C5H17N2NaO11P2 (P-1): theory against experiment

### Volume
| source | value | notes |
|---|---|---|
| experiment | 8.98 Å³/atom | 193 K, diffraction |
| r2SCAN+rVV10 | 8.61 Å³/atom | calculated |
| r2SCAN+D3(BJ) | 8.655 Å³/atom | calculated |